Calculations on MgHfNi₄ in F4̄3m with r2SCAN meta-GGA yield a volume of 13 Å³/atom.
With r2SCAN meta-GGA, we obtain for TiZr₅C₃ in R3 a volume of 17 Å³/atom.
With HSE06 hybrid DFT, we obtain for VSb₂ in I4/mcm a volume of 20 Å³/atom. As measured, VSb2 (I4/mcm) has a volume of 20.18 Å³/atom (293 K, diffraction).
Calculations on Li₂BaAsP in I4mm with r2SCAN meta-GGA yield a volume of 21 Å³/atom.
With rVV10, we obtain for SnPt3S6Se2 in P3m1 a volume of 21 Å³/atom.
With DFT (PBEsol), we obtain for Li₂SrSiO₄ in I4̄2m a volume of 11 Å³/atom.
Calculations on HfZrCo2Zn in C2 with HISS+SOC yield a volume of 15 Å³/atom.
With DFT (PBEsol), we obtain for ordered Cd₀.₂Zn₀.₈S in R3m a volume of 20 Å³/atom.
With HSE06 hybrid DFT, we obtain for ScAgCd₂ in Fm3̄m (-0.8% biaxial strain in the (111) plane) a volume of 20 Å³/atom.
With MS-B86bl, we obtain for CuAu-ordered CuAlS₂ (at 6 GPa) a volume of 17 Å³/atom. In experiments on CuAlS2 (I-42d) at ambient pressure, the volume is 18.38 Å³/atom (diffraction).
Calculations on Cd2HgZnSe3S in Pmm2 (+2.4% biaxial strain in the (001) plane) with DFT-LDA yield a volume of 25 Å³/atom.
Calculations on TiFeCuIn in F4̄3m with AM05 (remark: not the ground state) yield a volume of 14 Å³/atom.